DFT results

1. Na3Cd4VS8 (space group P-4): DFT (r2SCAN) shear modulus 10 GPa, Young's modulus E 27 GPa
2. CTa (space group P6_3/mmc), NSP calculation: DFT (r2SCAN) shear modulus 215 GPa, Young's modulus E 530 GPa [measured: CTa (Fm-3m): shear modulus = 216 GPa (room-temperature experiment of Brown et al. 1966), Young's modulus = 560 GPa]
3. BeMn3O4 (space group Pmn2_1): r2SCAN+U shear modulus 41 GPa, Young's modulus E 112 GPa
4. ScHf5Nb2Mn8Fe3 (space group P-6m2): DFT (r2SCAN) shear modulus 76 GPa, Young's modulus E 182 GPa